DFT-PBE predicts that cubic Hf3GeO8 (space group P-43m) (remark: doubtful) has a hole conductivity effective mass (directional harmonic mean) of 2.721 m₀.
DFT (LDA) predicts that CdHg2Te3 (space group Cm) (remark: doubtful: it includes the strain energy of another functional's geometry) has an E_form of -0.2 eV/atom.
DFT-PBE predicts that orthorhombic V2PBr (space group Amm2) has a length of lattice vector b of 3.740 Å, a c lattice constant of 6.080 Å, a crystal density of 4.891 g/cm³, a mean nearest-neighbour distance of 2.499 Å, a shortest P–X distance (X in the first shell) of 2.406 Å and a maximum first-shell bond length around phosphorus of 2.429 Å.
DFT-PBE gives orthorhombic Mn4O5 (space group Cmcm) (remark: not the ground state) an E_form of -1.4 eV/atom.
DFT-PBEsol gives trigonal Ta2Nb3CN4 (space group P3m1) a D(E) averaged from about 0.2 eV below to about 0.2 eV above EF of 0.292 states/eV per atom.
DFT-PBEsol gives monoclinic GaBNP (space group Cm) (keeping the AlBNP lattice) a mean nearest-neighbour distance of 1.785 Å and an average first-shell bond length around the Ga site of 1.951 Å.
DFT-PBEsol predicts that monoclinic Ge2STe (space group Cm) has a shortest Ge–X distance (X in the first shell) of 2.498 Å and a maximum first-shell bond length around germanium of 3.118 Å.
SevenNet-l3i5 (machine-learned potential) gives rhombohedral PbPtF6 (space group R-3m) an atomic volume of 14 Å³ per atom.
PET-OMat-S (machine-learned potential) predicts that rhombohedral RuNiSi4 (space group R-3m) has an atomic volume of 14 Å³ per atom.
DFT-PBEsol predicts that AuCuSb (space group P4/nmm) (on the lattice of AuCuAs) has a calculated band gap of 0.0 eV.
DFT (r2SCAN) gives cubic calcium titanate (space group Pm-3m) (under 8 GPa pressure) an atomic volume of 11 Å³ per atom. Experiment gives CaTiO3 (Pnma) at ambient pressure a volume of 11.18 Å³/atom (diffraction).
DFT-PBEsol gives an ultrathin sheet of MnFeSSe (remark: doubtful) a D(E) averaged from about 0.2 eV below to about 0.2 eV above EF of 0.521 states/eV per atom, a spin polarisation near the Fermi level of -19.00 % and a largest single-site spin moment (m_max) of 2.336 Bohr magnetons.
DFT (LDA) gives tetragonal thallium monoselenide (space group I4/mcm) (remark: doubtful) a shear modulus (VRH average) of 15.23 GPa, a VRH-averaged elastic modulus E of 39.90 GPa, a C11 of 52.55 GPa, a C12 of 22.37 GPa, a C13 of 23.31 GPa and a C33 of 76.03 GPa.
DFT (r2SCAN) predicts that tetragonal SrFe2PbO6 (space group P4/mmm) (remark: doubtful: it includes the strain energy of another functional's geometry) has an E_form of -1.8 eV/atom.
GFN1-xTB (tight binding) predicts that orthorhombic Al3PAs2 (space group Imm2) has a Debye temperature from elastic constants of 367.4 K.
DFT-PBE gives tetragonal Li2FeTe2 (space group P-4m2) (alternating spin-up and spin-down (100) planes) (remark: doubtful) a D(E) averaged from about 0.4 eV below to about 0.4 eV above EF of 0.617 states/eV per atom.